Simulation summary

Compound & Symmetry & Case & Functional & Remark & Result & expt. \\
\hline
HfZr$_2$Ti$_2$N$_5$ & #12 & substitutional Ta impurity at the Zr site, 25% Ta & LDA & - & density of states N(E) averaged over approximately E$_F$ ± 0.4 eV 0.385 states/eV per atom & - \\
CoCrS$_2$Br$_2$ & #25 & freestanding sheet, 1 layer & rev-vdW-DF2 & doubtful & E$_{vac}$ − E$_F$ 5.96 eV & - \\
CSi$_9$ & #119 & - & GGA-PBEsol & - & density of states N(E) averaged over approximately E$_F$ ± 0.4 eV 0.073 states/eV per atom & - \\
CdGePAs & #160 & (11-20)-oriented surface, 6.2 Å film & LDA & - & E$_{vac}$ − E$_F$ 5.20 eV & - \\
orthorhombic copper germanium selenide & - & (1 0 0)-oriented surface, 10.1 Å film & LDA & doubtful & density of states N(E) averaged over approximately E$_F$ ± 0.2 eV 0.267 states/eV per atom & - \\
Ba$_2$HgZnO$_4$ & #123 & neutral Hg monovacancy, under +2% of biaxial strain in the (001) plane (on the ordered crystal's own axes), 32-atom cell & GGA-PBEsol & - & calculated largest spacing between adjacent energy levels near the Fermi level 0.896 eV; calculated HOMO-LUMO gap 0.000 eV & - \\
rock-salt hafnium nitride & #225 & (0 0 1)-oriented surface, 4.5 Å film & GGA-PBE & - & E$_{vac}$ − E$_F$ 2.55 eV & HfN (Fm-3m): work function = 3.7 eV \\
SnSi6Ge7 & C2 & B substituting for Si (site 3 of 3), 16.7% B & GGA-PBEsol & - & lattice constant a 12.24 Å; length of lattice vector b 5.501 Å; unit-cell parameter c 8.731 Å; average nearest-neighbor distance at the 4-coordinate dopant site 2.108 Å; volumetric strain based on volume per atom -5.944 % & - \\
LaYAl$_6$ & #187 & - & GGA-PBE & - & formation energy -0.44 eV/atom & - \\
A15 Nb3Ga & Pm-3n & - & GGA-PBEsol & - & volume 16.8 Å3/atom & volume = 17.21 Å³/atom (diffraction) \\
Sc$_3$InAl$_2$N$_6$ & #156 & neutral Sc monovacancy (site 3 of 3), 48-atom cell & HSE & doubtful: the moment doesn't fit the electron count, so bands are partly filled on this k-mesh & calculated largest spacing between adjacent energy levels near the Fermi level 0.834 eV; calculated HOMO-LUMO gap 0.000 eV; total magnetic moment per cell 1.5 Bohr magnetons; maximum local spin moment 0.401 Bohr magnetons & - \\
AgY & Pm-3m & (110) surface, 15.2 Å film & WC & doubtful: it includes the strain energy of another functional's geometry & E$_{surf}$ 1.11 J/m^2 & - \\
NaHg & #63 & (0 0 1)-oriented surface, 10.7 Å film & LDA & - & E$_{vac}$ − E$_F$ 3.16 eV & - \\
Pb5S4Se & I4/mmm & (110) surface, 8.8 Å film & r²SCAN & - & valence band maximum below the vacuum level 4.38 eV & - \\
Rb$_3$KHg$_2$O$_4$ & #38 & - & mBJ & - & calculated bandgap energy 3.69 eV & - \\
alpha-thorium silicate & - & (1 1 0)-oriented surface, 10.1 Å film & r²SCAN & - & valence band maximum below the vacuum level 7.27 eV & - \\
Co$_2$NiSi$_6$ & #139 & (1 0 0)-oriented surface, 7.5 Å film & r²SCAN & - & E$_{surf}$ 1.83 J/m^2 & - \\
wurtzite-derived zinc silicon nitride & - & (0 1 0)-oriented surface, 9.4 Å film & GGA-PBEsol & - & E$_{surf}$ 2.19 J/m^2 & - \\
CdHfO$_3$ (cadmium hafnate) & #161 & - & GGA-PBEsol & - & lattice constant a 5.522 Å; unit-cell parameter c 14.32 Å & - \\
ScGaO3 & Pnma & - & GGA-PBE & - & volume 10.4 Å3/atom & - \\
Sr$_2$HfTiO$_6$ & #87 & substitutional N impurity at the O site (6-fold site), 8.33% N & SCAN & - & total magnetic moment per cell 1 Bohr magnetons; maximum local spin moment 0.542 Bohr magnetons & - \\
tetragonal BaNi2As2 & I4/mmm & - & GGA-PBEsol & - & formation energy -0.68 eV/atom & - \\
B$_2$NP & #160 & - & PET-OMAD-S (machine-learned potential) & - & volume 8.7 Å3/atom & - \\
InGaSb$_2$ & #156 & (11-20)-oriented surface, 8.9 Å film & LDA & - & valence band maximum below the vacuum level 4.90 eV & - \\